## RaPaN2 (space group R-3m), (10-17) surface
r2SCAN meta-GGA results
E_surf: 0.57 J m-2

## CoBaN (space group Cmcm)
r2SCAN+rVV10 results
V/N: 20.8 A^3/atom

## TiC/HfO₂/SiO₂ heterostructure (t_HfO₂ = 2.8 nm, t_SiO₂ = 0.6 nm) whose cap, oxygen and contact planes respectively contain 3 Ta, 3 vacant site(s) and 4 vacant site(s)
VASP (PBE) results
gate threshold voltage: 0.502 V
log10 of the gate leakage current density: -9.14 A/cm²
channel charge per unit area: 2.49 10¹²/cm²
effective work function: 4.72 eV

## GaBiRbF₇ (space group P1̄)
r2SCAN meta-GGA results
formation energy from the elements: -2.82 eV atom⁻¹

## ZnTe, doped with 10^17.25 cm⁻³ Cu, grown at 800 °C with anion share 1
Our DFT code (r2SCAN) results
base-10 logarithm of the hole concentration per cm³: 19.04
decimal logarithm of the compensation charge density in cm⁻³: 13.13
log₁₀ of the solubility C_sol in cm⁻³: 20.49
μ − μ_sat: -1.08 eV

## Li3Mg2TaO6 (space group C2/m)
a hybrid's calculation of manganese's light (HSE06 ΔSCF on r2SCAN+U's structure, scaled to measurement) results
Mn⁴⁺ ²E emission energy: 1.86 eV

## MgO: MgO with 1 C, 2 O, 1 Ti and 1 H added, and 1 Mg removed, in charge state +1, structure 6dda34
r2SCAN meta-GGA results
ΔE vs. initial structure: -11.12 eV

## HgMgP₂O₇ (space group C2)
r2SCAN meta-GGA results
theoretical minimum direct band gap: 3.51 eV

## Bi₂Ca₃Cl₁₂ (space group P312), Na_Ca defect
r2SCAN+rVV10, against HSE06's band edges results
donor ionization energy ΔED from the conduction band edge: 4.84 eV
height of the impurity acceptor level above the valence-band edge: 0.87 eV
distance of the deepest charge transition level from the closer band edge: 0.87 eV

## GaZrSb (space group Cmcm)
r2SCAN meta-GGA results
formation energy from the elements: -0.43 eV atom⁻¹

## LaIr2B2C (space group I4/mmm), (114) surface
r2SCAN meta-GGA results
E_surf: 1.87 J m-2

## LiCaSb (space group Pnma)
r2SCAN meta-GGA results
V/N: 24.6 A^3/atom

## Al-doped 4H-SiC (10^18.4 cm⁻³) grown at 1500 °C with an anion share of 1
VASP (PBEsol with hybrid band edges) results
remark: in holes, at the solubility limit
base-10 logarithm of the doping limit per cm³: 16.83

## HfO2: monoclinic HfO2 with 2 Al and 2 H added, and 2 Hf and 1 O removed, in charge state +2, structure a21dd0
Our DFT code (PBEsol) results
ΔE vs. initial structure: 0.27 eV

## 20-micron 2H-C at a doping level of 2e15/cm³
VASP (PBE) results
breakdown voltage: 4810 V
electron drift velocity vd at breakdown: 1.52 10⁷ cm/s

## In₂BaSiSe₆ (space group I422)
r2SCAN+rVV10 results
ρ: 4.70 g/cm3
E_hull (compound itself excluded from the hull): 57 meV/atom
E_coh per atom: 3.83 eV atom⁻¹